[the Bethe-Salpeter equation (on r2SCAN's bands, from G0W0's gap)] orthorhombic silicon disulfide, gap: G0W0: calculated excitation energy of the lowest bright exciton (using the G0W0 quasiparticle gap) = 5.17 eV
[r2SCAN+rVV10] alumotantite (aluminium tantalate): E_form = -3.3 eV atom⁻¹
[DFT-r2SCAN] rhombohedral RbEuS2 in R-3m, No. 166 (remark: the magnetic order is undecided): site magnetic moment (max.) = 6.33 μB, saturation magnetization = 0.60 T, absolute spin polarisation at the Fermi level = 100 %, energy of the lowest non-ferromagnetic order relative to the ferromagnetic state = 0.0 meV per magnetic atom
[DFT-r2SCAN] hexagonal AlTi4N3 in P6_3/mmc, No. 194: density = 4.81 g/cc, energy relative to the most stable decomposition products = -23 meV per atom, crystal binding energy relative to isolated atoms = 6.23 eV atom⁻¹, density of states at the Fermi level = 0.15 per eV per atom; vs measured: density 4.6 g/cm³ (polycrystal, less than 1 vol% TiN)
[DFT-r2SCAN] Mn2FeCoNi in Cmmm: magnetic moment per atom = 0.0 μ_B/atom
[DFT-HSE06] trigonal potassium fluorosilicate (K2SiF6) in P-3m1, No. 164: calculated bandgap = 10.0 eV; vs measured: K2SiF6 (Fm-3m): optical gap 9.6 eV (powder, 7.3 K, exciton peak in synchrotron VUV luminescence excitation spectrum)
[r2SCAN+rVV10] triclinic Cd2ZnTeO6 in P-1, No. 2: calculated bandgap = 1.4 eV
[DFT-r2SCAN] ScAlGe in P4/nmm: E_form = -0.5 eV atom⁻¹
[DFT-r2SCAN] Sn3SF4 in R3: density = 4.82 g/cc, energy relative to the most stable decomposition products = 119 meV per atom, crystal binding energy relative to isolated atoms = 3.84 eV atom⁻¹
[derived from G0W0 from r2SCAN (with r2SCAN's spin-orbit coupling added)] tetragonal Ca2IrH5 in I4mm, No. 107: calculated absolute difference between the G0W0+SOC band gap and 0.95 eV = 1.08 eV
[DFT-r2SCAN] rhombohedral BaPbSn2 in R-3m, No. 166: width of the energy window where the principal components of Re ε differ in sign = 0.00 eV, chroma in the L*a*b* color space = 3, L* value = 82, a* = 1, CIELAB b* = 3, smallest eigenvalue of the plasma frequency tensor = 2.90 eV
[DFT-r2SCAN] orthorhombic InAlP2 in Pmc2_1, No. 26: density = 3.68 g/cc, energy relative to the most stable decomposition products = 11 meV per atom, crystal binding energy relative to isolated atoms = 3.74 eV atom⁻¹